First-principles data

Q: What does MACE-MPA-0 (machine-learned potential) give for Ta3CoNi2Si3 (P3m1) (remark: without LO-TO splitting)?
A: The highest zone-center phonon frequency is 314 cm-1.

Q: What does PET-OMat-S (machine-learned potential) give for Fe<sub>7</sub>Ni<sub>3</sub>PdPt<sub>3</sub> (P4mm) (remark: without LO-TO splitting)?
A: The highest zone-center phonon frequency is 278 cm-1.

Task: estimate the MACE-MPA-0+D3(BJ) (machine-learned potential) result for TlGaSSe (P63mc) (remark: without LO-TO splitting).
Answer: highest zone-center phonon frequency 280 cm-1

When unstrained CdO (rocksalt, Fm-3m) is measured, the highest zone-centre phonon is 262 cm⁻¹ (infrared measurements).
Task: estimate the PET-OMAD-S (machine-learned potential) result for CdO (Fm-3m) (+2.25% uniaxial strain along [001], other dimensions held) (remark: without LO-TO splitting).
Answer: highest zone-center phonon frequency 263 cm-1